| compound | symmetry | method | bulk modulus [GPa] | lab value |
|---|---|---|---|---|
| YMn2Ga2C | P4/mmm | DFT (PBEsol) | 160 | - |
| Cd4SiGeO8 | F-43m | MACE-MPA-0 (machine-learned potential) | 139 | - |
| Ti3N4 | R-3m | DFT (PBEsol) | 235 | Ti3N4 (I-43d): bulk modulus 290 GPa (X-ray P-V equation of state in a diamond anvil cell) |
| Al2AsSb | R3m | DFT (PBEsol) | 61 | - |
| GaAl3PN3 | Pm | PET-OMAD-S (machine-learned potential) | 149 | - |
| PdPt2In3 | P-3m1 | PET-OMAD-S (machine-learned potential) | 135 | - |
| IrGe | P63/mmc | PET-OMAD-S (machine-learned potential) | 199 | - |
| SnHf2SiO8 | Immm | DFT (PBEsol) | 225 | - |
| RuNi2Al3 | P4/mmm | DFT (PBEsol) | 185 | - |
| CuGaTeSe | Cc | PET-OMAD-S (machine-learned potential) | 59 | - |
| Mo2TaVC2 | Cm | DFT (PBEsol) | 257 | - |
| Ta2WTi3 | Amm2 | PET-MAD-S 1.6 (machine-learned potential) | 136 | - |
| BaMg2SbBi | P3m1 | PET-OMAD-S (machine-learned potential) | 36 | - |
| Y2InO | R-3m | DFT (PBEsol) | 92 | - |
| Cs2RbI3 | P-3m1 | MACE-MPA-0 (machine-learned potential) | 11 | - |
| V2RuNiSn2 | I-42d | MACE-MPA-0 (machine-learned potential) | 139 | - |